DFT results

PdBr3 [C2/m], sheet, 1L | r2SCAN+D3(BJ)-ATM | work function: 5.88 eV
MgCd7Te8 [Fmm2], As replacing Te (AsTe) (site 1 of 4), site fraction 1/24 | HSE06 | calculated width of the largest electronic gap close to E_F: 1.588 eV | calculated energy of the lowest unoccupied state relative to the highest occupied state: 0.000 eV
Sc6Ge2PTe3 [C2/m], neutral Te vacancy (site 1 of 2), 36-atom cell | r2SCAN+SOC | density of electronic states g(E) within roughly 0.4 eV on either side of the Fermi level: 0.352 states/eV per atom
LaCoC [P42/mmc], Zr substituting for La, 1 in 8 | HSE06 | density of electronic states g(E) within roughly 0.4 eV on either side of the Fermi level: 0.378 states/eV per atom
Ta3Nb2C5 [Immm], (001) surface plane, 15.7 Å thin film | HSE06 | calculated bandgap: 0.00 eV
AgAuSn [F-43m], (110) surface, 11.3 Å film | r2SCAN+SOC | work function: 4.49 eV
CaMg2La [Fm-3m] | HSE06 | density of electronic states g(E) within roughly 0.4 eV on either side of the Fermi level: 0.691 states/eV per atom
trirutile Ta2VO6, Se replacing O (Se_O) (site 2 of 2), site fraction 1/24 | GGA-PBEsol (remark: not the ground state; doubtful: the moment doesn't fit the electron count, so bands are partly filled on this k-mesh) | M_tot per cell: 11.33 μB | maximum local spin moment: 1.966 μB
hafnium triselenide [P2_1/m], Cr replacing Hf (CrHf), site fraction 1/8 | r2SCAN+rVV10 | M_tot per cell: 2 μB | maximum local spin moment: 2.759 μB
CaCuAl, (100) film, ≈14-Å-thick layer with the outermost Cu substituted by Zn, indices in the ordered crystal's lattice basis | HSE06 | calculated bandgap: 0.00 eV
Bi2Fe4O9 [Pbam], F replacing O (FO) (site 3 of 4), site fraction 1/18 | r2SCAN+rVV10 (remark: not the ground state) | M_tot per cell: 39 μB | maximum local spin moment: 3.986 μB
Co2V2O7 [C2/m], (110) surface, 9.8 Å film | PBEsol+DMFT | maximum dynamically screened moment of a d shell in the paramagnetic state: 2.919 μB | maximum short-time (τ = 0) d-shell moment: 2.941 μB
RuAl2 [Fddd] | r²SCAN | calculated bandgap: 0.17 eV [lab value: band gap = 0.3 eV (polycrystal, 95% dense, Arrhenius fit of resistivity above 500 K)]
MgLa2MnO6 [R-3] | PBEsol+DMFT | maximum dynamically screened moment of a d shell in the paramagnetic state: 2.924 μB | maximum short-time (τ = 0) d-shell moment: 3.127 μB
Lu5ScHf2N8 [Immm] | r²SCAN | density of electronic states g(E) within roughly 0.4 eV on either side of the Fermi level: 0.146 states/eV per atom | mixing enthalpy with respect to Cmmm Sc3HfN4 and Cmmm Lu3HfN4: 15.73 meV/atom
Sr3CaAl8 [P3m1] | mBEEF | density of electronic states g(E) within roughly 0.4 eV on either side of the Fermi level: 0.452 states/eV per atom